First-principles data

Compound & Space group & Case & experiment & Theory & Volume [Å³ per atom] \\
\hline
Ru1 Ti3 Zn2 & P4/mmm & - & - & r²SCAN & 15.0 \\
Al1 B3 Ga4 N8 & Pmm2 & - & - & GGA-PBEsol & 9.0 \\
VPt3 & P63/mmc & spins alternating (0001) planes & VPt3 (Pm-3m): volume = 14.59 Å³/atom (diffraction) & r²SCAN+rVV10 & 14.6 \\
I1 La1 Ni1 O6 & P312 & - & - & r²SCAN & 13.4 \\
Co1 Ni2 Ti1 & P4/mmm & (001) biaxial strain, ε = +2% & - & SevenNet-l3i5 (machine-learned potential) & 11.9 \\
As1 B4 N2 P1 & Pmm2 & - & - & rev-vdW-DF2 & 12.7 \\
Bi2 Ga1 Sr1 & P4/mmm & - & - & r²SCAN & 29.7 \\
NpSi3 & P4/mmm & - & - & GGA-PBEsol & 15.6 \\
Hf3ZrC3N & Amm2 & - & - & PET-MAD-S 1.6 (machine-learned potential) & 12.4 \\
Al1 Co1 & Pnma & - & - & r²SCAN & 11.7 \\
Al2 As3 B5 N4 & R3m & - & - & r²SCAN+rVV10 & 10.8 \\
Hf2Zr2Se7Te & Pm & +0.75% uniaxial strain along [100] & - & BEEF-vdW & 28.5 \\